Simulation summary

| crystal | space group | system | functional | remark | cell volume per atom [Å³/atom] | lab value |
|---|---|---|---|---|---|---|
| orthorhombic Li2SiTe3 | Imm2, #44 | - | DFT (PBEsol) | - | 28.6 | - |
| monoclinic tungsten diarsenide (WAs2) | C2/m, #12 | - | r2SCAN meta-GGA | - | 17.0 | - |
| trigonal GeSi5 | P3m1, #156 | - | DFT-LDA | - | 19.9 | - |
| tetragonal Ba2Pb4TiO8 | I4/mmm, #139 | - | DFT (PBEsol) | - | 18.0 | - |
| cubic Ir2Si | Fm-3m, #225 | - | r²SCAN-L | - | 15.0 | - |
| trigonal ordered GaTe0.125Se0.5S0.375 | P3m1, #156 | at 4 GPa | SevenNet-0+D3(BJ) (machine-learned potential) | - | 21.6 | - |
| monoclinic BiGa2AlN4 | C2, #5 | - | HSE06 hybrid DFT | - | 13.0 | - |
| In2ZnSiO4 | C2/m | +4.5% biaxial strain in the (001) plane | r2SCAN meta-GGA | - | 12.9 | - |
| Sr5CaO6 | C2/m | -1% biaxial strain in the (010) plane | MACE-MPA-0 (machine-learned potential) | - | 16.8 | - |
| tetragonal ordered Mg0.2Zn0.8S0.2Te0.8 | I-4m2, #119 | +3% uniaxial strain along [110] | SevenNet-0 (machine-learned potential) | - | 28.6 | - |
| trigonal HgMn3Se3Te | P3m1, #156 | spins alternating (11-20) planes | DFT (PBEsol) | - | 25.7 | - |
| orthorhombic NbGe | Immm, #71 | +1.5% uniaxial strain along [100] | PET-MAD-S 1.6 (machine-learned potential) | - | 17.6 | - |
| trigonal Ni5BiIn9 | P31m, #157 | - | r2SCAN meta-GGA | - | 19.9 | - |
| cubic DyAgCu4 | F-43m, #216 | +2% biaxial strain in the (111) plane | DFT (PBEsol) | - | 14.8 | - |
| monoclinic C6H2Cl2O4 | P2_1/c, #14 | - | rVV10 | - | 12.1 | volume 12.31 Å³/atom (100 K, diffraction) |
| tetragonal V4Co5Sb5 | I-4, #82 | +2% biaxial strain in the (100) plane | DFT (PBEsol) | - | 16.8 | - |
| orthorhombic AgCu2 | Cmcm, #63 | - | AM05 | - | 13.2 | - |
| TiSe2 | R3m | - | r²SCAN+D3(BJ) | - | 22.0 | TiSe2 (P-3m1): volume 21.60 Å³/atom (diffraction) |
| CsLi3Ta4Se12 | Im-3 | - | N12 | - | 22.1 | - |
| orthorhombic Pd6CoAl2 | Fmmm, #69 | - | r2SCAN meta-GGA | not the ground state | 14.2 | - |
| RbZn4As3 | P4/mmm | - | DFT-LDA | - | 20.7 | volume 22.52 Å³/atom (200 K, diffraction) |
| cubic helium (He) | Im-3m, #229 | at 1.5 GPa | r²SCAN+rVV10 | - | 10.4 | - |
| orthorhombic CdRuGa | Cmcm, #63 | - | r2SCAN meta-GGA | doubtful | 17.3 | - |
| Ti3NbMn4 | Pmmm | - | DFT (PBEsol) | - | 13.0 | - |